Q: What does DFT-r2SCAN give for hexagonal close-packed lithium metal?
A: The bulk modulus is 13 GPa.
When Li (Im-3m) is measured, the bulk modulus is 11.1 GPa (polycrystal, 295 K, ultrasonic pulse-echo).

Q: What does DFT-PBEsol give for Bi2 Ca1 Mg2 in P3̄m1, no. 164?
A: The bulk modulus is 38 GPa.
Experimentally, it has a bulk modulus of 36 GPa (resonant ultrasound spectroscopy).

Q: What does MACE-MPA-0 (machine-learned potential) give for C1 Ti1 W1 in P3m1, no. 156?
A: The bulk modulus is 262 GPa.

Task: estimate the PET-OMAD-S (machine-learned potential) result for rhombohedral Al4C3 in R-3m (at 15 GPa).
Answer: bulk modulus 219 GPa
As measured, Al4C3 (R-3m) at ambient pressure has a bulk modulus of 233 GPa.

Q: What does DFT-PBEsol give for chalcopyrite CuAlS2 in I-42d?
A: The bulk modulus is 91 GPa.
In experiments on CuAlS2 (I-42d), the bulk modulus is 94 GPa (chalcopyrite).

Task: estimate the PET-OMAD-S (machine-learned potential) result for baddeleyite-type TiO2 in P21/c.
Answer: bulk modulus 199 GPa
In the lab, it shows a bulk modulus of 290 GPa (powder, high-pressure X-ray diffraction).

Q: What does DFT-PBEsol give for Ta2AgAl5 in P4/mmm?
A: The bulk modulus is 137 GPa.

Q: What does DFT-PBEsol give for ordered Hf₀.₅Ti₀.₅N in P6̄m2, no. 187?
A: The bulk modulus is 279 GPa.

Q: What does DFT-PBEsol give for As2 B1 Ga1 in P4̄m2, no. 115?
A: The bulk modulus is 96 GPa.

Q: What does DFT-PBEsol give for rock-salt KBr in Fm-3m?
A: The bulk modulus is 15 GPa.
In experiments on it, the bulk modulus is 15.2 GPa (295 K, average of room-temperature measurements in Landolt-Börnstein).

Q: What does EAM (force field) give for D022 TaNi3 in I4/mmm?
A: The bulk modulus is 219 GPa.

Q: What does DFT-PBEsol give for GaAlP2 in P-4m2?
A: The bulk modulus is 86 GPa.

Task: estimate the DFT-PBEsol result for Pt1 Rb2 Si2 in P3̄m1, no. 164.
Answer: bulk modulus 23 GPa

Task: estimate the DFT (LDA) result for alpha-cesium chloride in Pm3̄m, no. 221.
Answer: bulk modulus 25 GPa
In experiments on it, the bulk modulus is 18 GPa (static compression).

Q: What does Stillinger-Weber (force field) give for ZnHgSe2 in P3m1?
A: The bulk modulus is 59 GPa.

Q: What does DFT-r2SCAN give for TaNbMoP3 in P3m1?
A: The bulk modulus is 209 GPa.